Computed values

| Compound | Space group | System | experimental value | Theory | Remark | Result |
|---|---|---|---|---|---|---|
| trigonal AlMoN2 | P-3m1, No. 164 | - | - | PBE | - | V/N 9.3 Å³/atom |
| Cs2CdPbBr6 | Fm-3m | - | - | PBEsol+D3 | - | calculated bandgap energy 1.60 eV |
| In2GaAlSb4 | P-4m2 | - | - | r2SCAN | - | V/N 32.1 Å³/atom |
| Ge3Si3N8 | Imm2 | -4.5% uniaxial strain along [100], other dimensions held | - | PBE | - | tension-positive uniaxial stress -27.95 GPa |
| orthorhombic RuCo2PtAl4 | Cmmm, No. 65 | - | - | r2SCAN | - | calculated bandgap energy 0.00 eV |
| Ni4AgCuSn2 | R-3m | - | - | PET-OMat-S (machine-learned potential) | - | V/N 14.0 Å³/atom |
| Pb2SeTe | P-4m2 | - | PbSe0.5Te0.5 (alloy, Fm-3m): band gap = 0.3 eV (300 K, optical gap) | HSE06 | - | calculated direct band gap 1.040 eV |
| PHF2 | P212121 | -2% biaxial strain in the (001) plane | - | rev-vdW-DF2 | doubtful | directional harmonic mean hole mass ⟨1/m_h*⟩⁻¹ 1.393 m0 |
| InS | P63/mmc | started as NiAs type | InS (Pnnm): formation enthalpy = -138.1 kJ/mol (298.15 K) | PBE+D3(BJ) | - | formation energy -0.49 eV per atom |
| monoclinic TaMo2N3 | C2/m, No. 12 | pressurized to 7.5 GPa | - | PET-MAD-S 1.6 (machine-learned potential) | doubtful: it relaxed to a cell whose proportions differ from the given one's by over 8% | V/N 10.1 Å³/atom |
| rhombohedral Cs2LiLuCl6 | R-3m, No. 166 | uniaxial strain ∥ [11-20]: +2.4%, transverse dimensions constant | - | HSE06@PBE | - | calculated direct band gap 6.821 eV |
| orthorhombic MgFeCr4O8 | Imm2, No. 44 | +0.75% axial strain in the [100] direction | - | PBE | doubtful | mean density of states in a window of roughly ±0.4 eV centred on E_F 0.212 states/eV per atom; spin polarization around the Fermi energy -99.15 % |
| hexagonal TaC | P63/mmc, No. 194 | constrained to the TaN lattice | - | PBE | - | average nearest-neighbor distance 2.242 angstrom; average distance from the C site to its 6 nearest neighbors 2.242 angstrom |
| orthorhombic HfGeW2O10 | Pmm2, No. 25 | -2% (001) biaxial strain | - | PBEsol | doubtful | E(ε) − E(0) 15.14 meV atom⁻¹ |
| monoclinic Ca4MnFe8O17 | C2, No. 5 | - | - | PBE+U | - | maximum local spin moment 4.540 Bohr magnetons |
| rhombohedral Sc2InAl2N5 | R-3m, No. 166 | - | - | PBE | without LO-TO splitting | top zone-centre optical mode 700 1/cm |
| Cd3SeTe2 | P3m1 | - | - | PBE | - | arithmetic mean of the Voigt and Reuss shear moduli 13.64 GPa; Hill-averaged Young's modulus 36.53 GPa; elastic modulus C11 59.47 GPa; elastic modulus C12 28.44 GPa; elastic modulus C13 25.42 GPa |
| tetragonal Bi2ScAlO6 | P4/mmm, No. 123 | - | - | PBE | doubtful | directional harmonic mean hole mass ⟨1/m_h*⟩⁻¹ 1.553 m0 |
| MgGeSi2O7 | C2 | - | - | PBE | - | minimum optical phonon frequency ω_min at the Γ point (imaginary modes negative) -95.95 1/cm |
| ZrTiN2 | P4/mmm | -1.5% uniaxial strain along [001] | - | r2SCAN | - | V/N 10.9 Å³/atom |
| HfGe2TiO8 | C2/m | -2% biaxial strain in the (010) plane | - | r2SCAN | - | longest Ti–neighbour distance in the first coordination sphere 1.970 angstrom; out-of-plane strain ε_⊥ for the (010) orientation 1.362 % |
| trigonal B2NAs | P3m1, No. 156 | constrained to the B2NP lattice | - | PET-OMat-S (machine-learned potential) | - | elastic modulus C44 122.9 GPa |
| BiSbTe3 | - | 2D sheet, -1.5% in-plane biaxial strain | - | PBEsol | without LO-TO splitting | top zone-centre optical mode 177 1/cm |
| orthorhombic HfZrO4 | Pmmn, No. 59 | +1% axial strain in the [100] direction | - | SevenNet-0 (machine-learned potential) | - | E(ε) − E(0) 0.687 meV atom⁻¹; tension-positive uniaxial stress 1.912 GPa |